[HSE06+D3] NaBO2 [R-3c]: volume = 10.5 Å³/atom [measured: volume = 11.08 Å³/atom (diffraction)]
[DFT (PBEsol)] gamma-CuI [F-43m]: volume = 26.2 Å³/atom [measured: volume = 29.08 Å³/atom (diffraction)]
[B3LYP] alpha-P4S3 (remark: it relaxed far from the starting structure): volume = 136.2 Å³/atom [measured: volume = 24.29 Å³/atom (diffraction)]
[r²SCAN+rVV10] η-carbide-type Ni2Ti4O: volume = 12.7 Å³/atom [measured: volume = 12.98 Å³/atom (diffraction)]
[r2SCAN meta-GGA] defect chalcopyrite Ga2HgSe4: volume = 26.1 Å³/atom
[BEEF-vdW] PrNi [Cmcm]: volume = 22.9 Å³/atom [measured: volume = 22.06 Å³/atom (diffraction)]
[rVV10] cubic Laves phase Zn2Hf: volume = 16.7 Å³/atom [measured: volume = 16.34 Å³/atom (diffraction)]
[PBE0] δ-AuSn [P63/mmc]: volume = 23.1 Å³/atom [measured: volume = 22.35 Å³/atom (diffraction)]
[BLYP] Al2W3O12 [Pbcn]: volume = 16.4 Å³/atom
[PET-MAD (a learned potential that was trained on r²SCAN), at its own relaxed structure and not DFT's] ZnBr2 [I41/acd]: volume = 31.6 Å³/atom [measured: volume = 29.42 Å³/atom (diffraction)]
[DFT (PBE)] Pt3Tm [Pm-3m]: volume = 17.1 Å³/atom [measured: volume = 16.48 Å³/atom (diffraction)]
[PET-OMat (a learned potential that was trained on PBE), at its own relaxed structure and not DFT's] cubic BaTiO3 [Pm-3m]: volume = 13.1 Å³/atom [measured: volume = 12.86 Å³/atom (diffraction)]
[r²SCAN+rVV10] TaPt3 [P21/m]: volume = 15.4 Å³/atom [measured: volume = 15.35 Å³/atom (diffraction)]
[r²SCAN+rVV10] Bi3TeO9B [P63]: volume = 13.8 Å³/atom [measured: volume = 13.97 Å³/atom (293 K, diffraction)]
[AM05] NbSe3 [P21/m]: volume = 22.6 Å³/atom [measured: volume = 21.39 Å³/atom (diffraction)]
[HSEsol] perovskite ZnKF3 [Pm-3m]: volume = 13.0 Å³/atom [measured: volume = 13.29 Å³/atom (diffraction)]
[optB86b-vdW] rutile MnF2 [P42/mnm]: volume = 13.1 Å³/atom [measured: volume = 13.10 Å³/atom (diffraction)]
[r²SCAN+rVV10] USi2 [I41/amd]: volume = 18.5 Å³/atom [measured: volume = 18.14 Å³/atom (diffraction)]
[SCAN] hexagonal perovskite Ta4Ba5O15: volume = 14.3 Å³/atom [measured: volume = 14.29 Å³/atom (298 K, diffraction)]
[DFT (PBE)] In2Na2SiS6 [Cc]: volume = 26.2 Å³/atom [measured: volume = 24.43 Å³/atom (293 K, diffraction)]
[r²SCANh] Mg3Al2Si3O12 [Ia-3d]: volume = 9.3 Å³/atom [measured: volume = 9.36 Å³/atom (30 K, diffraction)]
[BEEF-vdW] AuHf [P4/nmm]: volume = 19.9 Å³/atom
[SCAN] Ag5CsTe3 [P42/mnm]: volume = 27.2 Å³/atom [measured: volume = 27.51 Å³/atom (diffraction)]
[vdW-DF-cx] delta3-MoN: volume = 9.9 Å³/atom [measured: volume = 10.01 Å³/atom (diffraction)]
[r²SCANh] B2 RuSc [Pm-3m]: volume = 16.2 Å³/atom [measured: volume = 16.43 Å³/atom (diffraction)]
[revPBE+D3] marcasite FeTe2: volume = 20.2 Å³/atom [measured: volume = 21.44 Å³/atom (diffraction)]
[DFT (PBEsol)] D022 VNi3 [I4/mmm]: volume = 10.8 Å³/atom [measured: volume = 11.31 Å³/atom (diffraction)]
[MACE-MPA-0 (a learned potential that was trained on PBE), at its own relaxed structure and not DFT's] TlCl [Pm-3m]: volume = 29.5 Å³/atom [measured: volume = 29.68 Å³/atom (diffraction)]
[HSE06+D3] ZnLi2Ge [F-43m]: volume = 13.2 Å³/atom [measured: volume = 14.28 Å³/atom (diffraction)]
[DFT-LDA] C14 HfMn2 [P63/mmc]: volume = 13.1 Å³/atom [measured: volume = 14.79 Å³/atom (diffraction)]
[revPBE+D3] K2Sn2S5 [C2/c]: volume = 25.8 Å³/atom
[revPBE+D3] Au2V [Cmcm]: volume = 15.7 Å³/atom [measured: volume = 15.93 Å³/atom (diffraction)]